{"compound": "zirconium vanadium sulfide ZrVS2", "space_group": "Pmma", "method": "DFT-r2SCAN", "net magnetic moment μ [μB per atom]": 0.44}
{"compound": "rubidium chromium telluride Rb3CrTe4", "space_group": "I-43m", "system": "-1% biaxial strain in the (001) plane", "method": "HSE12s", "net magnetic moment μ [μB per atom]": 0.12}
{"compound": "intermetallic VAg3", "space_group": "I4/mmm", "method": "DFT-HSE06", "remark": "not the ground state", "net magnetic moment μ [μB per atom]": 0.90}
{"compound": "manganese chromium titanium selenide MnCr2TiSe6", "space_group": "R3", "method": "DFT-r2SCAN", "net magnetic moment μ [μB per atom]": 0.10}
{"compound": "intermetallic IrCo2PdGa4", "space_group": "C2/m", "system": "R-3m order", "method": "DFT-PBEsol", "net magnetic moment μ [μB per atom]": 0.19}
{"compound": "lithium calcium ruthenium oxide LiCa2RuO6", "space_group": "I4/m", "system": "+1.6% uniaxial strain along [110]", "method": "PBEsol+SOC", "net magnetic moment μ [μB per atom]": 0.07}
{"compound": "lanthanum gadolinium tin oxide LaGd2SnO", "space_group": "P4/mmm", "method": "DFT-HSE06", "remark": "not the ground state", "net magnetic moment μ [μB per atom]": 3.20}
{"compound": "uranium platinum phosphide UPtP2", "space_group": "P4/nmm", "method": "DFT (LDA)", "net magnetic moment μ [μB per atom]": 0.12}
{"compound": "cesium iron antimonide CsFeSb", "space_group": "P4/nmm", "system": "at 8 GPa", "method": "DFT (LDA)", "net magnetic moment μ [μB per atom]": 0.00}
{"compound": "Nb3CrN4", "space_group": "R-3m", "method": "DFT (LDA)", "remark": "doubtful", "net magnetic moment μ [μB per atom]": 0.23}
{"compound": "intermetallic GaFe", "space_group": "P4/mmm", "system": "on the lattice of PtFe", "method": "DFT (LDA)", "net magnetic moment μ [μB per atom]": 0.00}
{"compound": "CoAg", "space_group": "P3m1", "system": "on the lattice of CoCu", "method": "TM", "net magnetic moment μ [μB per atom]": 0.79}
{"compound": "Heusler Co2MnGa", "space_group": "Fm-3m", "system": "-2.4% uniaxial strain along [110], other dimensions held", "method": "DFT-PBEsol", "net magnetic moment μ [μB per atom]": 1.01, "experimental value": "unstrained Co2MnGa (L21 full Heusler (Cu2MnAl type), Fm-3m): saturation moment per atom 1.012 μB (magnetometry)"}
{"compound": "intermetallic Pd6CoAl2", "space_group": "Fmmm", "method": "vdW-DF-C09", "net magnetic moment μ [μB per atom]": 0.23}
{"compound": "silver manganese titanium sulfide AgMnTiS4", "space_group": "Imma", "system": "+3% biaxial strain in the (001) plane, other dimensions held", "method": "DFT-PBEsol", "net magnetic moment μ [μB per atom]": 0.00}
{"compound": "alpha-Fe", "method": "LDA+SOC", "net magnetic moment μ [μB per atom]": 2.03, "experimental value": "saturation moment per atom 2.22 μB (bulk)"}
{"compound": "sodium chromium selenide NaCrSe2", "space_group": "P-3m1", "system": "at 1.5 GPa", "method": "optPBE-vdW", "net magnetic moment μ [μB per atom]": 0.75, "experimental value": "NaCrSe2 (R-3m) at ambient pressure: saturation moment per atom 0.75 μB (single crystal, in a saturating field, 2 K, SQUID magnetometry)"}
{"compound": "copper chromium oxide CuCrO2", "space_group": "P6_3/mmc", "system": "spins parallel", "method": "DD-PBE0", "net magnetic moment μ [μB per atom]": 0.75}
{"compound": "iron cobalt aluminum silicide Fe2Co2Al3Si", "space_group": "P4/mmm", "system": "+2% uniaxial strain along [001], other dimensions held", "method": "DFT-PBEsol", "net magnetic moment μ [μB per atom]": 0.11}
{"compound": "intermetallic U2Rh2In", "space_group": "P4/mbm", "method": "DFT (LDA)", "net magnetic moment μ [μB per atom]": 0.41}
{"compound": "gamma′-Co4N", "system": "+2.25% biaxial strain in the (001) plane", "method": "WC", "net magnetic moment μ [μB per atom]": 1.25}
{"compound": "sodium lithium iron hydride Na2LiFeH6", "space_group": "P-3m1", "system": "spins parallel", "method": "DFT-HSE06", "net magnetic moment μ [μB per atom]": 0.10}
{"compound": "vanadium iron aluminum carbide V3FeAl2C2", "space_group": "P3m1", "system": "-1% biaxial strain in the (0001) plane", "method": "DFT-r2SCAN", "net magnetic moment μ [μB per atom]": 0.23}
{"compound": "intermetallic La2Co4MgZn", "space_group": "Amm2", "method": "DFT-r2SCAN", "net magnetic moment μ [μB per atom]": 0.63}